Simulation summary

Formula, Space group, Case, Method, Volume per atom [Å3/atom], expt.
NaSr2AcTe3Se, Pm, -, r2SCAN, 36, -
orthorhombic K2PbBi2 intermetallic, Ibam, -, PET-MAD-S 1.6 (machine-learned potential), 45, -
tetragonal Na2Cd2F4BrCl, I4mm, -, vdW-DF3-opt2, 20, -
trigonal LaAlSi2 (lanthanum aluminum silicide), P-3m1, -, PBEsol, 21, volume 21.80 Å³/atom (diffraction)
rhombohedral In7P6Sb, R3m, -, PBE0+SOC, 27, -
tetragonal Sc2Ti2BiSb (scandium titanium bismuth antimonide), I4mm, -, HSE06, 21, -
orthorhombic Co3Al2Ge2 (cobalt aluminum germanide), Immm, -, CHGNet 0.3.0 (machine-learned potential), 13, -
ThCr2Si2-type LaNi2As2, -, -, LDA, 16, -
monoclinic Mg4S2SeTe, C2/m, -, LDA, 20, -
orthorhombic Ba2MgInZn2Ga4, C222, -, OFR2, 23, -
orthorhombic V9Ti2Re intermetallic, Cmmm, +2% biaxial strain in the (010) plane, HSE03, 14, -
monoclinic ScAsSe3, P2_1/m, -, r2SCAN, 25, -
orthorhombic PtAu intermetallic, Pmmn, -, PBEsol, 16, -
cubic CuGaC4N4, P-43m, +1.5% uniaxial strain along [111], PET-OMat-S (machine-learned potential), 20, -
Cu2ZnSiS4, Pc, -, vdW-DF3-opt1, 18, "Cu2ZnSiS4 (Pmn21): volume 18.26 Å³/atom (296 K, diffraction)"
cubic HfRuIrAl intermetallic, F-43m, -1% uniaxial strain along [111], vdW-DF2, 16, -
orthorhombic Ag3PS4 (silver tetrathiophosphate), Pmn2_1, +0.5% biaxial strain in the (001) plane, r2SCAN+D3(BJ)-ATM, 21, unstrained Ag3PS4 (Pmn21): volume 21.32 Å³/atom (diffraction)
rhombohedral In3Ga4As7 (indium gallium arsenide), R3m, -, PET-OMat-S+D3(BJ) (machine-learned potential), 25, -
GeSi3, R-3, +0.5% uniaxial strain along [0001], r2SCAN, 19, -
tetragonal Cs2CaH2F2, I4/mmm, at 1 GPa, PBE0+SOC, 22, -
rhombohedral LaAuGa2 intermetallic, R-3m, -, PBEsol, 21, -
tetragonal HfPdAgSi2 (hafnium palladium silver silicide), I-4m2, -, HSE06, 16, -
rhombohedral CsAcTe2 (cesium actinium telluride), R-3m, -, PBEsol, 44, -
hexagonal PtAg intermetallic, P-6m2, -, vdW-DF3-opt1, 16, -